DFT results

SnPbAs2 (No. 160), at 1 gigapascals | PET-OMAD-S+D3(BJ) (machine-learned potential) | mean atomic volume: 30.2 Å³ per atom
ordered Sn0.25Ge0.125Si0.625 (No. 35) | DFT (LDA) | mean atomic volume: 22.8 Å³ per atom
aluminum (Al) (No. 225), at 9 gigapascals | MEAM (force field) | mean atomic volume: 15.1 Å³ per atom [measured: Al (Fm-3m) at ambient pressure: volume 16.41 Å³/atom (diffraction)]
ordered Sn0.125Si0.875C (No. 160) | DFT (PBEsol) | mean atomic volume: 11.0 Å³ per atom
FeK2Se2O6 (No. 166) | PBE+U | mean atomic volume: 15.9 Å³ per atom
thorium germanate (ThGeO4) (No. 88), biaxially strained by -0.75% in the (001) plane | DFT (r2SCAN) | mean atomic volume: 12.7 Å³ per atom [measured: unstrained ThGeO4 (I41/amd): volume 14.24 Å³/atom (diffraction)]
ZnMg2O3 (No. 164), under uniaxial strain of +1.6% in the [1-100] direction | MACE-MPA-0 (machine-learned potential) | mean atomic volume: 9.9 Å³ per atom
Heusler InAu2Lu, biaxially strained by +3% in the (001) plane | DFT (PBE) | mean atomic volume: 21.1 Å³ per atom [measured: unstrained InAu2Lu (Fm-3m): volume 19.84 Å³/atom (diffraction)]
AlB2-type TaB2 (P6/mmm) | DFT (r2SCAN) | mean atomic volume: 9.1 Å³ per atom [measured: volume 8.81 Å³/atom (diffraction)]
cubic Mn3Ga (Fm-3m), +1% biaxial strain in the (001) plane | DFT (PBE) (remark: not the ground state) | mean atomic volume: 11.9 Å³ per atom
Mn4YSmGe4 (No. 123) | DFT (PBE) | mean atomic volume: 17.1 Å³ per atom
SiCO4 (No. 65), at 2 gigapascals | PBE+D3(BJ) | mean atomic volume: 7.5 Å³ per atom